TM predicts that KZn4P3 [R-3m] has a calculated largest spacing between adjacent energy levels near the Fermi level of 0.529 eV and a calculated E_gap (HOMO-LUMO) of 0.529 eV.

HISS predicts that rhombohedral BiMgO3 [R3] has a calculated largest spacing between adjacent energy levels near the Fermi level of 2.935 eV and a calculated E_gap (HOMO-LUMO) of 2.935 eV.

r²SCAN+rVV10 gives the Cu(Ge) defect in orthorhombic GeS (1/16 substitution) a calculated largest spacing between adjacent energy levels near the Fermi level of 1.308 eV and a calculated E_gap (HOMO-LUMO) of 0.000 eV. Experimentally, undoped GeS (Pnma) has a band gap of 1.7 eV (approximate value).

optB88-vdW gives Mg2GeSiO6 [P21/c] a calculated largest spacing between adjacent energy levels near the Fermi level of 4.325 eV and a calculated E_gap (HOMO-LUMO) of 4.325 eV.

B3LYP predicts that monoclinic Ge3Sn2SiN8 [Pm] has a calculated largest spacing between adjacent energy levels near the Fermi level of 3.237 eV and a calculated E_gap (HOMO-LUMO) of 3.237 eV.

DFT-r2SCAN predicts that Te substituting for V in scheelite-type ScVO4 [I41/a] (1 in 4) has a calculated largest spacing between adjacent energy levels near the Fermi level of 2.306 eV and a calculated E_gap (HOMO-LUMO) of 0.000 eV. As measured, undoped ScVO4 (I41/amd) has an optical gap of 3.49 eV (77 K, lowest band of the luminescence excitation spectrum).

DFT-HSE06 gives the Cd(Li) defect in monoclinic Nb3LiO8 [P2_1/m] (1/4 substitution) a calculated largest spacing between adjacent energy levels near the Fermi level of 3.931 eV and a calculated E_gap (HOMO-LUMO) of 0.000 eV. Experiment gives undoped Nb3LiO8 (P21/c) a band gap of 3.76 eV (powder, diffuse reflectance).

DFT-HSE06 gives the Mg(Cd) defect in chalcopyrite CdSiP2 (1/8 substitution) a calculated largest spacing between adjacent energy levels near the Fermi level of 2.019 eV and a calculated E_gap (HOMO-LUMO) of 2.019 eV. In the lab, undoped CdSiP2 (chalcopyrite, I-42d) shows a band gap of 2.2 eV (298 K).

DFT-r2SCAN gives cubic TaCoSr2O6 [Fm-3m] a calculated largest spacing between adjacent energy levels near the Fermi level of 1.701 eV.

DD-RSH-CAM predicts that monoclinic ordered Ge0.75Si0.25 [C2] has a calculated largest spacing between adjacent energy levels near the Fermi level of 0.938 eV and a calculated E_gap (HOMO-LUMO) of 0.938 eV.

GW (G0W0@HSE06) gives the neutral B(Ga) defect (site 1 of 2) in trigonal GaBP2 [P3m1] (periodic cell with 32 atoms) a calculated largest spacing between adjacent energy levels near the Fermi level of 1.304 eV and a calculated E_gap (HOMO-LUMO) of 1.304 eV.

MGGAC gives the neutral V(Se) defect (site 3 of 3) in monoclinic Pt4HfS4Se6 [C2/m] (periodic cell with 30 atoms) a calculated largest spacing between adjacent energy levels near the Fermi level of 0.264 eV and a calculated E_gap (HOMO-LUMO) of 0.264 eV.

HISS gives trigonal Nb6Mg3O11 [P-3m1] a calculated largest spacing between adjacent energy levels near the Fermi level of 1.663 eV and a calculated E_gap (HOMO-LUMO) of 1.663 eV.

LAK predicts that a neutral I-on-Br antisite in Li2H4O2BrI [Pmm2] (40-atom cell) has a calculated largest spacing between adjacent energy levels near the Fermi level of 4.395 eV and a calculated E_gap (HOMO-LUMO) of 4.395 eV.

r²SCAN+rVV10 gives PbGe4O9 [C2] a calculated largest spacing between adjacent energy levels near the Fermi level of 4.275 eV and a calculated E_gap (HOMO-LUMO) of 4.275 eV.

mBEEF predicts that trigonal PtAgRbF6 [P312] has a calculated largest spacing between adjacent energy levels near the Fermi level of 2.556 eV and a calculated E_gap (HOMO-LUMO) of 2.556 eV.

DFT-PBEsol gives the S(Te) defect in trigonal PbGeTeO6 [P312] (1/6 substitution) a calculated largest spacing between adjacent energy levels near the Fermi level of 2.062 eV and a calculated E_gap (HOMO-LUMO) of 2.062 eV.

TASK predicts that a free-standing 2D crystal of Zr3Se4Te2 has a calculated largest spacing between adjacent energy levels near the Fermi level of 0.652 eV and a calculated E_gap (HOMO-LUMO) of 0.652 eV.

DFT-HSE06 predicts that the Cl(O) defect (next to 1 Cu and 2 Mo) in MoCuO4-III [P-1] (x_Cl = 12.5%) (remark: not the ground state; doubtful) has a calculated largest spacing between adjacent energy levels near the Fermi level of 0.972 eV.

AM05 predicts that the neutral H(i) defect in rhombohedral Zn6MgO7 [R3] (periodic cell with 28 atoms) has a calculated largest spacing between adjacent energy levels near the Fermi level of 0.981 eV and a calculated E_gap (HOMO-LUMO) of 0.000 eV.

DFT-r2SCAN predicts that W substituting for V (site 2 of 8) in V2IrCoGe2 [Pm] (1 in 16) has a calculated largest spacing between adjacent energy levels near the Fermi level of 0.613 eV and a calculated E_gap (HOMO-LUMO) of 0.000 eV.

DD-RSH-CAM predicts that a neutral Te vacancy in Rb2Li2ZrTe4 [C2] (36-atom cell) (remark: doubtful) has a calculated largest spacing between adjacent energy levels near the Fermi level of 1.973 eV.

HSE06+D3(BJ) gives As substituting for S (next to 3 Ca and 3 Sb) in Ca3Sb2S4Te2 [R-3m] (1 in 16) (remark: doubtful: the run may have ended in a false, metastable or unconverged electronic or spin state) a calculated largest spacing between adjacent energy levels near the Fermi level of 1.214 eV, a calculated E_gap (HOMO-LUMO) of 0.000 eV, a total spin moment per cell of 0.500 Bohr magnetons and a max. atomic spin moment ms of 0.112 Bohr magnetons.

DD-PBE0 gives AgGaTe2 [I-42d] a calculated largest spacing between adjacent energy levels near the Fermi level of 0.885 eV and a calculated E_gap (HOMO-LUMO) of 0.885 eV. As measured, it has a band gap of 1.32 eV (chalcopyrite, direct).

DFT-HSE06 predicts that triclinic SnVBaF6 [P1] has a calculated largest spacing between adjacent energy levels near the Fermi level of 2.552 eV, a calculated E_gap (HOMO-LUMO) of 2.552 eV and a max. atomic spin moment ms of 2.671 Bohr magnetons.

DFT-HSE06 predicts that triclinic Zn18Mg3S9P2Te10 [P1] (middle dopant pair) has a calculated largest spacing between adjacent energy levels near the Fermi level of 1.732 eV and a calculated E_gap (HOMO-LUMO) of 0.000 eV.

DFT-PBEsol predicts that Ge substituting for P (site 4 of 8) in InGa2AlP4 [P1] (1 in 16) has a calculated largest spacing between adjacent energy levels near the Fermi level of 0.317 eV and a calculated E_gap (HOMO-LUMO) of 0.000 eV.

DFT-PBEsol predicts that monoclinic BiNiF5 [C2/c] (remark: not the ground state) has a calculated largest spacing between adjacent energy levels near the Fermi level of 0.955 eV and a calculated E_gap (HOMO-LUMO) of 0.955 eV.

DD-RSH-CAM gives monoclinic Al7InP4As4 [Pm] a calculated largest spacing between adjacent energy levels near the Fermi level of 2.513 eV and a calculated E_gap (HOMO-LUMO) of 2.513 eV.

OFR2 gives the Ca(Ga) defect in hexagonal GaTe (1/16 substitution) a calculated largest spacing between adjacent energy levels near the Fermi level of 0.266 eV and a calculated E_gap (HOMO-LUMO) of 0.000 eV. As measured, GaTe (P63/mmc) has a smallest direct gap of 1.45 eV (film, optical transmission).

DFT-HSE06 predicts that S substituting for O (site 3 of 4) in K6CuSi2O8 [P-1] (6.25% S) has a calculated largest spacing between adjacent energy levels near the Fermi level of 2.922 eV, a calculated E_gap (HOMO-LUMO) of 2.922 eV, a total spin moment per cell of 2 Bohr magnetons and a max. atomic spin moment ms of 0.679 Bohr magnetons.

HSE06+D3(BJ) gives monoclinic GaS [C2/m] a calculated largest spacing between adjacent energy levels near the Fermi level of 2.751 eV and a calculated E_gap (HOMO-LUMO) of 2.751 eV. When GaS (β) is measured, the band gap is 2.5 eV (indirect).